Simulation summary

Q: What does r2SCANh give for BiSeI (Pnma) (on the r2SCAN+rVV10 structure)?
A: The theoretical least direct gap is 2.32 eV.
Measurements on BiSeI (Pnma) find a smallest direct gap of 1.39 eV (film, room-temperature photoluminescence peak).

Task: estimate the rVV10 result for SrSn2Se4 (Fdd2).
Answer: theoretical least direct gap 0.96 eV

Task: estimate the AM05 result for defect pyrochlore AgSbO3.
Answer: theoretical least direct gap 0.25 eV
In the lab, AgSbO3 (Fd-3m) shows a band gap of 2.3 eV (powder, spectroscopic ellipsometry).

Q: What does DFT-PBE give for ZrTe3O8 (Ia-3)?
A: The theoretical least direct gap is 3.75 eV.

Q: What does HSE06+D3 give for HgCs2Cl4 (Pnma)?
A: The theoretical least direct gap is 4.34 eV.

Q: What does DFT-HSE06 give for AlCaSiN3 (Cc)?
A: The theoretical least direct gap is 4.77 eV.
In experiments on AlCaSiN3 (orthorhombic, Cmc21), the band gap is 4.91 eV.

Task: estimate the HSE06 with spin-orbit coupling result for VAgCs2S4 (Fddd) (geometry optimized at the r²SCAN+rVV10 level).
Answer: theoretical least direct gap 2.59 eV

Q: What does revPBE give for carlinite (Tl2S)?
A: The theoretical least direct gap is 1.42 eV.
When Tl2S (R3) is measured, the band gap is 1.12 eV (anti-CdI2-type superstructure, optical absorption).

Task: estimate the rVV10 result for SnF4 (I4/mmm).
Answer: theoretical least direct gap 3.08 eV

Q: What does DFT-HSE06 give for HoN (Fm-3m) (on the r2SCAN structure) (remark: 4f levels left out)?
A: The theoretical least direct gap is 1.36 eV.
In the lab, HoN (Fm-3m) shows a smallest direct gap of 1.48 eV (film, optical spectroscopy).

Q: What does AM05 give for Bi2Mg2Ca (P-3m1)?
A: The theoretical least direct gap is 0.48 eV.

Task: estimate the DFT-HSE06 result for Tl6SeI4 (P4/mnc).
Answer: theoretical least direct gap 2.28 eV
Experimentally, it has a band gap of 1.86 eV.